DFT results

In2AlAs3 (Imm2) | DFT-LDA | atomic volume: 25.5 Å³/atom
ZrSPo (Pnma) | r2SCAN+D3(BJ) | atomic volume: 28.3 Å³/atom
YCo (Cmcm), -3% uniaxial strain along [100] | mBEEF | atomic volume: 19.9 Å³/atom
La₂Pt₃ZnSn₄ (P-4m2) | r2SCAN meta-GGA | atomic volume: 22.8 Å³/atom
C₁₀F₈ (P2₁/c) | rVV10 | atomic volume: 12.0 Å³/atom; vs lab value: volume = 11.76 Å³/atom (100 K, diffraction)
Ti₂ZrSe₂Te₄ (P3m1), +1.6% biaxial strain in the (0001) plane | rVV10 | atomic volume: 28.6 Å³/atom
Cd₄SeTeS₂ (Amm2), -0.8% biaxial strain in the (100) plane | Stillinger-Weber (force field) | atomic volume: 27.4 Å³/atom
NbW2S6 (Cm) | r2SCAN+D3(BJ) | atomic volume: 18.3 Å³/atom
HfNi2Si2 (I4/mmm) | GGA-PBEsol | atomic volume: 13.2 Å³/atom
In₂Si₂O₇ (C2/m) | HSE06 hybrid DFT | atomic volume: 12.0 Å³/atom; vs lab value: volume = 11.89 Å³/atom (300 K, diffraction)
Ni2MoTe6 (C2/m) | rVV10 (remark: not the ground state) | atomic volume: 25.5 Å³/atom
CsZnAs3O6 (R3) | r2SCAN meta-GGA | atomic volume: 18.5 Å³/atom
V₂MoTe₆ (P-1) | r2SCAN+rVV10 (remark: doubtful) | atomic volume: 26.2 Å³/atom
WRuCo (P6₃/mmc) | DFT-LDA | atomic volume: 12.7 Å³/atom
Ru₂N (I4₁/amd) | DFT-LDA | atomic volume: 10.9 Å³/atom
MgMn₃Hg₂Te₆ (C2) | PET-OMat-S (machine-learned potential) | atomic volume: 33.8 Å³/atom
CoPdNi₄ (C2/m) | r2SCAN meta-GGA | atomic volume: 11.4 Å³/atom
K₂Ge₂Se₅ (P2₁/c) | HSE06 hybrid DFT | atomic volume: 33.7 Å³/atom; vs lab value: volume = 31.09 Å³/atom (100 K, diffraction)
GaSe (I4/mmm) | MS0 | atomic volume: 20.4 Å³/atom; vs lab value: GaSe (P63/mmc): volume = 24.24 Å³/atom (diffraction)
LiMgFeO3 (Imm2) | PET-OMat-S (machine-learned potential) | atomic volume: 9.4 Å³/atom
Pb₄CdTe₅ (C2/m), at 3 GPa | PET-OMat-S (machine-learned potential) | atomic volume: 31.9 Å³/atom
Ti₁₂Cu₃Ni (I4/mmm) | GGA-PBEsol | atomic volume: 15.1 Å³/atom
PdCu₂Al₃ (P4/mmm), +1.6% biaxial strain in the (001) plane | EAM (force field) (remark: doubtful: it relaxed to a cell whose proportions differ from the given one's by over 8%) | atomic volume: 15.5 Å³/atom
Sr₂AuO₂I (R-3m) | SevenNet-l3i5 (machine-learned potential) | atomic volume: 25.4 Å³/atom